Simulation summary

Task: estimate the TM result for Rb2LuGaBr5Cl (P1) (remark: doubtful).
Answer: electron effective mass 0.66 m_e

Task: estimate the BEEF-vdW result for SnSb2Te4 (R-3m) (biaxial ε∥ = +1.2%, (0001) plane).
Answer: volume per atom 35.1 Å³/atom
When unstrained SnSb2Te4 (R-3m) is measured, the volume is 31.94 Å³/atom (diffraction).